DFT results

IrPdCuAl (F-43m), -1% uniaxial strain along [110] by MACE-MPA-0 (machine-learned potential) → V/N 13.6 A^3/atom
NbAs (I4₁md, tetragonal), +5.4% shear strain between [100] and [001] by rev-vdW-DF2 (remark: without LO-TO splitting) → highest-frequency Γ mode without LO–TO splitting 274 cm^-1; vs lab value: unstrained NbAs (body-centred tetragonal, non-centrosymmetric (C4v), I41md): highest zone-centre phonon 275 cm⁻¹ (single crystal, 300 K, Raman spectroscopy)
CaSn₂O₅ (Cmcm, orthorhombic) by DFT-PBEsol → lowest Γ-point phonon frequency excluding acoustic modes (imaginary reported as negative) 74.26 cm^-1
K₃ClBr₂ (P-3m1, trigonal), at 2 GPa by HSE06+BSE → refractive index at 589 nm including excitonic effects 1.797